1. YRuSi [Pnma]: GGA-PBEsol mean linear thermal expansion coefficient at room temperature (full QHA, PBEsol) 8.7 10⁻⁶/K, proportion of the expansion from γ > 0 modes offset by γ < 0 modes at room temperature in PBEsol 0.0 %
2. Ba5O4(O2) [Cm]: r²SCAN, of the electrons alone, at long wavelengths RI 1.961, birefringence δ 0.042
3. InS [P63/mmc]: G0W0 with spin-orbit coupling calculated band-gap energy 2.04 eV; vs experiment: InS (orthorhombic, Pnnm): band gap 2.07 eV (4.2 K)
4. SrGa2Se4 [Cccm]: HSE calculated band-gap energy 2.81 eV
5. ordered BaGe0.5Si0.5O3 [Cm]: derived from HSE06 and from the Bethe-Salpeter equation (on r²SCAN's bands) photon energy hν of the first singlet exciton (lowest direct HSE06 bandgap minus its binding energy) 4.74 eV
6. LiNi3N [Pm-3m]: r²SCAN mass density 6.38 g/cm^3, energy relative to the most stable decomposition products 33 meV atom⁻¹, E_coh per atom 4.21 eV atom⁻¹, total density of states (TDOS) at EF 0.56 per eV per atom
7. Ba4PtS3 [P4/mmm]: HSE calculated minimum direct band gap 1.75 eV
8. YNiC [P42/mmc]: PBEsol, Reuss's bound at 300 K PBEsol-calculated K_Reuss at room temperature 138 GPa
9. Cs2SnS3 [Cmcm]: r²SCAN, of the electrons alone, at long wavelengths birefringence δ 0.233, RI 2.011
10. NaBa2Bi3 [I4mm]: r²SCAN+rVV10 net magnetization 0.00 μB/atom
11. Li2YBi2 [P-3m1]: r²SCAN+rVV10 formation enthalpy -0.69 eV atom⁻¹
12. Li2PtSi3 [P63/mmc]: r²SCAN calculated band-gap energy 0.00 eV
13. TlPSe2S [P42/mnm]: r²SCAN+rVV10 lowest optic-mode frequency ω_opt,min -30 cm⁻¹, highest phonon frequency at Γ with the non-analytical term correction 520 cm⁻¹
14. Rb2TlI3 [P-3m1]: r²SCAN formation enthalpy -1.40 eV atom⁻¹
15. Sc5S6 [C2/m]: r²SCAN calculated band-gap energy 0.00 eV
16. NdYSbTe3 [P4/nmm]: r²SCAN+rVV10 formation enthalpy -1.39 eV atom⁻¹
17. YbRu2P2 [I4/mmm]: phonons alone in r²SCAN, at 300 K mean free path of conduction electrons at room temperature with the r2SCAN meta-GGA 14.1 nm
18. MgPd2Cd2 [I4/mmm]: r²SCAN formation enthalpy -0.47 eV atom⁻¹
19. rhombohedral perovskite CsGeCl3: r²SCAN net magnetization 0.00 μB/atom
20. BaCd2As2 [P-3m1]: r²SCAN formation enthalpy -0.79 eV atom⁻¹
21. Tl2ReNCl4 [P4mm]: rev-vdW-DF2 volume 26.7 Å³/atom
22. ordered CsAuTe0.5S0.5 [Pmm2]: at 0 K, r²SCAN largest clamped electro-optic coefficient 0.90 pm/V, maximum clamped electro-optic figure of merit n³r 8.3 pm/V, maximum clamped n³r/ε (ε along the applied field) 1.02 pm/V
23. LaPd4Ge12 [Im-3]: a learned potential, quasi-harmonic to first order, on a structure that the potential relaxed and DFT didn't direction-averaged linear CTE at room temperature (MLIP) 9.3 10⁻⁶/K, average linear CTE (300–1000 K, MLIP) 9.7 10⁻⁶/K, average Grüneisen parameter at room temperature from a machine-learning potential 1.42, MLIP-predicted isochoric thermal pressure coefficient at room temperature 3.00 MPa/K, αa(300 K) from a machine-learned interatomic potential 9.3 10⁻⁶/K, αb (300 K, MLIP) 9.3 10⁻⁶/K
24. Cs3Li3BiSb [R3m]: r²SCAN formation enthalpy -0.60 eV atom⁻¹
25. Ba2CaBr6 [P-62m]: r²SCAN+rVV10 static k value 10.3
26. LiMgIn2 [I4/mmm]: r²SCAN mass density 5.06 g/cm^3, E_coh per atom 2.27 eV atom⁻¹, total density of states (TDOS) at EF 0.31 per eV per atom
27. Ti6Cu8Be15 [Fm-3m]: r²SCAN, for the best-conducting or the mean polarisation (remark: above a zero of ε1 at 0.74 eV that is too damped to count) energy of the lowest-lying plasmon mode for the most conducting or the mean polarization 16.82 eV
28. pyrochlore Y2Ge2O7 [Fd-3m]: r²SCAN volume 11.1 Å³/atom; vs experiment: Y2Ge2O7 (P43212): volume 13.01 Å³/atom (295 K, diffraction)
29. ordered Hf0.5Ti0.5N [R-3m]: anisotropic Eliashberg theory in PBEsol superconducting transition temperature from anisotropic Eliashberg theory 8.5 K
30. BaGeI4 [P2/c]: r²SCAN+rVV10 volume 41.0 Å³/atom
31. Ti2NiH2 [I4/mmm], element: H: a learned potential, harmonic, on a structure that the potential relaxed and DFT didn't lowest Γ-point optical phonon frequency from a machine-learned potential (negative if imaginary) 179 cm⁻¹, ω_max(Γ) (MLIP, no LO-TO splitting) 1347 cm⁻¹, minimum phonon frequency over cell-doubling q-points with a machine-learned interatomic potential (negative values denote imaginary frequencies) 13 cm⁻¹, most negative phonon frequency (MLIP, 0 if no imaginary modes) -47 cm⁻¹, MLIP maximum phonon frequency 1353 cm⁻¹
32. AlWO4 [C2/m]: r²SCAN+rVV10 with independent particles and HSE06's gap, where absorption reaches 1 per μm (remark: by direct transitions alone, 0.09 eV above the indirect gap) E(α = 1 μm⁻¹) 2.44 eV